Computed values

crystal  space group  case  method  result  experiment
Ge2Pd6Si  P-6, #174  +1.5% shear deformation between [0001] and [11-20]  GGA-PBE  electronic density of states near the Fermi level (within about 0.2 eV) 0.225 states/eV per atom; strain energy Es 0.783 meV atom⁻¹; shearing stress 1.150 GPa  -
WMoSe4  P-3m1  -  PBE0  calculated E_gap 1.86 eV  Mo0.5W0.5Se2 (monolayer, P63/mmc): optical gap = 1.57 eV (monolayer, 300 K, photoluminescence)